First-principles data

r2SCAN gives the yttrium iron oxide Y$_{2}$Fe$_{2}$O$_{5}$ [Pbam] a largest spin moment on one atom of 3.540 μB.
WC+U gives the silver copper chromium oxide AgCuCr$_{2}$O$_{4}$ [C2/m] a largest spin moment on one atom of 2.683 μB.
PBE+U predicts that the lithium iron nickel oxide Li$_{3}$FeNi$_{4}$O$_{8}$ [C2/m] has a largest spin moment on one atom of 4.240 μB.
PBE+U gives Mn$_{2}$BO$_{4}$ [P2$_{1}$/c] a largest spin moment on one atom of 4.600 μB.
HSE06 gives cubic FeBaO$_{3}$ a largest spin moment on one atom of 3.717 μB.
PBE predicts that double perovskite Ba2NiMoO6 [Fm-3m] has a largest spin moment on one atom of 1.569 μB. In experiments on it, the ordered moment is 2.04 μB (for Ni, by neutron diffraction, on a powder).
PBE+U predicts that K2Mn4O7 [P-31m] has a largest spin moment on one atom of 4.450 μB.
PBE+U gives the cesium lithium vanadium oxide CsLiVO$_{3}$ [Cmcm] a largest spin moment on one atom of 1.050 μB.
r2SCAN gives the chromium sulfide Cr$_{2}$S$_{3}$ [R-3] a largest spin moment on one atom of 2.457 μB. Experiment gives it an ordered moment of 1.82 μB (β, for Cr, 4.2 K, Cr III site).
HSE03 predicts that rutile-type CoF$_{2}$ (biaxially strained by +1.6% in the (001) plane) has a largest spin moment on one atom of 2.789 μB. As measured, unstrained CoF2 (P42/mnm) has an ordered moment of 2.57 μB (for Co, at a low temperature).
PBE+U gives the gadolinium iron cobalt carbide GdFeCo$_{3}$C [P6/mmm] a largest spin moment on one atom of 6.990 μB.
r2SCAN predicts that the copper vanadium oxide Cu$_{2}$V$_{4}$O$_{9}$ [P-3c1] has a largest spin moment on one atom of 1.490 μB.
r2SCAN gives the lithium chromium oxide Li$_{3}$Cr$_{4}$O$_{8}$ [R-3m] a largest spin moment on one atom of 2.850 μB.
PBEsol+U predicts that hedenbergite (FeCaSi$_{2}$O$_{6}$) (-2.25% [001] uniaxial strain) has a largest spin moment on one atom of 3.678 μB.
HSE06 gives La2ScFeO6 [P-6m2] (on the lattice of La2ScAlO6) a largest spin moment on one atom of 3.836 μB.
PBE+U gives MnCuO$_{2}$F$_{2}$ [P2$_{1}$/c] a largest spin moment on one atom of 3.420 μB.
PBE gives the iridium cobalt zinc boride Ir$_{9}$Co$_{2}$Zn$_{6}$B$_{5}$ [Pmm2] a largest spin moment on one atom of 0.230 μB.
PBE+U predicts that V$_{2}$Cs$_{2}$OF$_{10}$ [P2/c] has a largest spin moment on one atom of 0.000 μB.
rSCAN gives the bismuth iron aluminum selenide Bi$_{2}$FeAlSe$_{6}$ [R3] a largest spin moment on one atom of 3.667 μB.
HSE06 predicts that a nanosheet of titanium chloride TiCl$_{3}$ has a largest spin moment on one atom of 0.919 μB.
HSEsol gives the gadolinium scandium oxide GdScO$_{3}$ [P3m1] a largest spin moment on one atom of 6.845 μB.
PBE+U predicts that perovskite GaGdO$_{3}$ has a largest spin moment on one atom of 6.840 μB.
PBE predicts that the sodium thulium oxide NaTmO$_{2}$ [I4$_{1}$/amd] (biaxially strained by -1.5% in the (001) plane) has a largest spin moment on one atom of 1.824 μB, an energy relative to the unstrained cell of 4.737 meV/atom and a mean in-plane stress, positive in tension of -3.679 GPa.
LDA predicts that MnCr2O4 [F-43m] has a largest spin moment on one atom of 4.256 μB.
PBE+U predicts that the cesium nickel zirconium fluoride Cs$_{2}$Ni$_{3}$ZrF$_{12}$ [R-3m] has a largest spin moment on one atom of 1.840 μB.
r2SCAN predicts that alpha′-V$_{2}$NaO$_{5}$ has a largest spin moment on one atom of 0.391 μB.
PBE+D3(BJ) gives the lead vanadium oxide PbVO$_{3}$ [P4mm] (AFM stacking of FM (110) layers) a largest spin moment on one atom of 0.913 μB.
r2SCAN gives the lithium silver vanadium oxide Li$_{2}$Ag$_{2}$VO$_{4}$ [Amm2] a largest spin moment on one atom of 0.000 μB.
r2SCAN+rVV10 gives NiBr2 [R-3m] (+1.6% biaxial strain in the (0001) plane) a largest spin moment on one atom of 1.513 μB, an energy relative to the unstrained cell of 3.911 meV/atom and a mean in-plane stress, positive in tension of 1.708 GPa. Experimentally, unstrained NiBr2 (CdCl2 type, R-3m) has an ordered moment of 2 μB (for Ni).
AM05 gives the manganese zinc selenide MnZnSe$_{2}$ [P3m1] (-2.4% (11-20) biaxial strain, out-of-plane dimension fixed) a largest spin moment on one atom of 4.613 μB, an energy relative to the unstrained cell of 11.72 meV/atom and a mean in-plane stress, positive in tension of -3.354 GPa.
PBEsol predicts that the cesium vanadium bromide CsVBr$_{3}$ [P6$_{3}$/mmc] (biaxially strained by +1.5% in the (0001) plane) has a largest spin moment on one atom of 2.484 μB, an energy relative to the unstrained cell of 1.256 meV/atom and a mean in-plane stress, positive in tension of 0.476 GPa. In experiments on unstrained CsVBr3 (CsNiCl3 type, P63/mmc), the ordered moment is 1.8 μB (for V, extrapolated to 0 K, neutron diffraction).
LDA gives VWSeTe$_{3}$ [P3m1] (biaxially strained by +1.2% in the (0001) plane) a largest spin moment on one atom of 0.656 μB.